DFT results

Crystal & Symmetry & Case & expt. & Method & Result \\
\hline
YSc$_2$InN$_4$ & I4/mmm & - & - & DFT-PBEsol & average electron effective mass 0.32 m0 \\
BN (boron nitride) & P-6m2 & +1% uniaxial deformation along [11-20] & unstrained BN (F-43m): volume = 5.91 Å³/atom (diffraction) & GFN1-xTB (tight binding) & cell volume per atom 9 Å³ per atom \\